First-principles data

As measured, SrCrO3 (Pm-3m) has a bulk modulus of 178 GPa (perovskite, 298 K, high-pressure x-ray diffraction). r2SCAN predicts that cubic SrCrO3 has a bulk modulus of 194 GPa.
phonons alone in r2SCAN, at 300 K gives Ba2N (space group R-3m, No. 166) an electron λ_mfp (300 K, r2SCAN, any SOC correction applied) of 7.1 nm and a resistivity due to phonon scattering at room temperature, calculated with the r2SCAN functional and any correction for spin-orbit interaction of 71.39 micro-ohm cm.
r2SCAN predicts that AgCuTiTe3 (space group C2/m) has a formation enthalpy of -0.44 eV/atom.
Boltzmann equation in PET-OMat, on a structure that the potential relaxed and DFT didn't predicts that alpha-MnMoO4 (space group C2/m, No. 12) (temperature: 300) (remark: without scattering by spins) has a MLIP-BTE κl ∥ b at room temperature of 1.17 W m⁻¹ K⁻¹ and a lattice contribution to the c-axis thermal conductivity at room temperature from Boltzmann transport theory with a machine learning potential (MLP) of 1.39 W m⁻¹ K⁻¹.
r2SCAN predicts that Tm2O2(CN2) (space group P-3m1) has an aa component of the lattice thermal conductivity tensor at room temperature (BTE with r2SCAN force constants) of 10.36 W m⁻¹ K⁻¹, a lattice contribution to the thermal conductivity along b at room temperature (Boltzmann transport, r2SCAN meta-GGA) of 10.36 W m⁻¹ K⁻¹, a lattice thermal conductivity along the c axis at room temperature (BTE, r2SCAN) of 6.14 W m⁻¹ K⁻¹, a thermal-conductivity-weighted median phonon mean free path at room temperature from r2SCAN BTE calculations of 28.5 nm, a directionally averaged lattice thermal conductivity κl at room temperature for a monoisotopic composition (Peierls–Boltzmann equation, r2SCAN) of 8.96 W m⁻¹ K⁻¹ and a four-phonon contribution to the total scattering rate of heat-carrying phonons at room temperature (BTE, r2SCAN) of 11.9 %.
r2SCAN gives Cu4TiS4 (space group I-42m, No. 121) an atomic volume of 17.2 A^3/atom.
r2SCAN predicts that C5N4 (space group R3c, No. 161) has a modulus of rigidity of 4 GPa and a Young's modulus of 7 GPa.
a thermal average over PBEsol's bands (fitted to HSE06's) predicts that GaAlS3 (space group Cc, No. 9) has an electron conductivity effective mass (HSE06) of 0.380 m₀.
G0W0@r2SCAN (with r2SCAN's spin-orbit coupling added) predicts that RbSH (space group P21/m, No. 11) has a theoretical spin-orbit-corrected G0W0 minimum direct gap of 5.77 eV and a theoretical minimum direct gap minus fundamental gap from G0W0 with spin-orbit coupling of 0.00 eV.
DD-RSH-CAM with spin-orbit coupling predicts that Hg2ZnS3 (space group Imm2, No. 44) has a theoretical Eg^dir − Eg (DD-RSH-CAM) of 0.00 eV.
r2SCAN predicts that MnFe6Sn (0 1 0) (space group Cmmm, No. 65) has an electron work function of 4.16 eV.
r2SCAN predicts that SnGe2O6 (space group Pbcn, No. 60) has a theoretical smallest direct gap of 2.53 eV.
In the lab, Mn0.8Fe0.2Ge0.6 (alloy, P63/mcm) shows a saturation moment per atom of 1.312 μB (Sucksmith balance). r2SCAN predicts that Mn4FeGe3 (space group P-31m) has a maximum atomic magnetic moment μ_max of 3.45 μ_B, a spontaneous magnetization of 1.58 T, an abs(P(EF)) of 15 % and a FM stabilisation energy against the most favourable competing order of 90 meV per magnetic atom.
PBEsol gives CaMg4Ir (1 0 0) (space group Pmma, No. 51) an electron work function of 3.20 eV.
DD-r2SCANH with spin-orbit coupling predicts that BiZrO4 (space group P-1, No. 2) has a DD-r²SCANH Eg(min. direct) − Eg(fundamental) of 0.00 eV.
HSE06, with r2SCAN's spin-orbit correction gives ScGaO3 (space group C2/m, No. 12) (wavelength: 193, thickness: 2000, diameter: 50, bias: 3, gap: HSE06, bands: semilocal) a theoretical energy gap of the photodiode's absorbing layer of 5.33 eV.
r2SCAN+rVV10 gives AgIn3Sb2Se2 (space group P-4m2, No. 115) a calculated density of 5.70 g cm⁻³, an energy relative to competing phases of 62 meV atom⁻¹ and a cohesive energy per atom of 3.08 eV/atom.
HSE06 predicts that SrCuO2(O2) (space group P-1, No. 2) has a frequency of the highest optical mode at Γ calculated with the HSE06 hybrid functional, neglecting LO–TO splitting of 1272 1/cm, a HSE06 IIR of the most intense line of 574 km/mol per formula unit, a ΣI_IR/V (all modes, HSE06) of 21.82 km/mol per Å³, a HSE06-calculated ratio of the strongest infrared line's strength to the summed strength of all lines of 32 % and a position of the strongest IR peak (HSE06) of 672 1/cm.
r2SCAN predicts that Ti4Al5 (space group I4/mmm, No. 139) has a relative spread of the superconducting gap over the Fermi surface (r2SCAN, with any SOC correction) of 69 %, a clean-limit London penetration depth of 76 nm, an intrinsic coherence length ξ0 (r²SCAN, SOC-corrected where applicable) of 101 nm, a product λ⟨ω²⟩ of EPC constant and mean square phonon frequency in r2SCAN, with any SOC correction of 347 meV² and an Allen-Dynes logarithmic average frequency ωln (r2SCAN, any SOC correction included) of 21.5 meV.
phonons at Γ and the response to a field (r2SCAN) gives S4N2 (space group P42nm, No. 102) an εs (AMSET input) of 4.1 and an effective POP energy of 23 meV.
r2SCAN+rVV10 predicts that GdRuGa3 (3 1 0) (space group Pm-3m, No. 221) has a surface energy of 1.78 J/m^2.
r2SCAN predicts that ScTe (20-23) (space group P63/mmc, No. 194) (remark: perhaps lowered by a distortion) has a surface energy of 0.69 J/m^2.
r2SCAN gives Ti4SiN3 (space group P63/mmc, No. 194) a majority-minus-minority spin polarisation of the current of 0.00 %, a minimum directional plasma frequency of 4.33 eV, a maximum plasma frequency over all directions of 4.46 eV, a product of bulk resistivity and electron mean free path of 11.7 10⁻¹⁶ Ω m², a best-axis ρλ product of 11.3 10⁻¹⁶ Ω m² and a ρλ figure of merit along the least favorable axis of 12.6 10⁻¹⁶ Ω m².
r2SCAN predicts that Sc4RhAl3 (space group Im-3m, No. 229) has a modulus of rigidity of 56 GPa and a Young's modulus of 141 GPa.
phonons alone in r2SCAN, at 300 K predicts that Li2In5 (space group C2/m) has an electronic mean free path ℓ at room temperature calculated with r²SCAN of 8.7 nm.
r2SCAN gives the (201) surface of Ti2Mo2C3 (space group C2/m) an electron work function of 3.89 eV.
r2SCAN, harmonic gives Er2Hf2O7 (space group Fd-3m, No. 227) (element: Er, at: L) a lowest zone-center optical phonon frequency from r2SCAN (imaginary modes shown as negative) of 29 1/cm, a highest optical phonon frequency at the Gamma point calculated with r2SCAN without LO/TO splitting of 808 1/cm, a min. cell-doubling phonon freq. (r2SCAN, imaginary as negative) of 30 1/cm, a wavenumber of the largest imaginary mode at the r²SCAN level (written as negative, 0 if absent) of 0 1/cm, a maximum phonon frequency (r2SCAN) of 814 1/cm and a mode-averaged phonon frequency ω_avg from the r2SCAN meta-GGA of 320 1/cm.
r2SCAN predicts that Co2Ir (space group Cmcm) has a calculated density of 13.95 g cm⁻³, an energy relative to competing phases of 52 meV atom⁻¹, a cohesive energy per atom of 5.47 eV/atom and a D(EF) of 0.91 per eV per atom.
When Pd5Ga3 (Pbam) is measured, the volume is 14.35 Å³/atom (diffraction). RPBE predicts that Pd5Ga3 (space group Pbam) (compare: mixture) has a GGA-RPBE atomic volume of 15.43 A^3/atom and a RPBE formation energy of -0.607 eV/atom.
r2SCAN predicts that Ag6ZnSn (space group Amm2, No. 38) has a calculated density of 9.76 g cm⁻³, an energy relative to competing phases of 41 meV atom⁻¹, a cohesive energy per atom of 2.72 eV/atom and a D(EF) of 0.27 per eV per atom.
Boltzmann equation in r2SCAN+rVV10, with Sr's mass set to 40.1 predicts that Sr2In2SeS4 (space group P-3m1) (temperature: 300, mass of: Sr, mass: 40.1) has a share of κ_lat due to interband phonon tunnelling at room temperature (r2SCAN, Boltzmann equation, mass substitution on one element) of 3.12 %, a Γ_4ph/Γ_total of heat-carrying phonons at room temperature (r2SCAN, BTE, mass of one element changed) of 10.8 %, a phonon MFP at 50% κL accumulation at room temperature from the r2SCAN BTE with the atomic mass of one element modified of 28.1 nm, a r2SCAN phonon thermal conductivity in the a direction at room temperature from Boltzmann transport theory with one element's mass artificially altered of 6.88 W m⁻¹ K⁻¹, a b-axis lattice thermal conductivity at room temperature (BTE, r2SCAN) with the atomic mass of one element changed of 6.88 W m⁻¹ K⁻¹ and a lattice thermal conductivity along the c axis at room temperature (BTE, r2SCAN, one element's mass modified) of 2.09 W m⁻¹ K⁻¹.
isotropic Eliashberg theory in PBEsol gives MgTi4N5 (space group Immm) a superconducting critical temperature Tc from the isotropic Eliashberg equations of 5.8 K.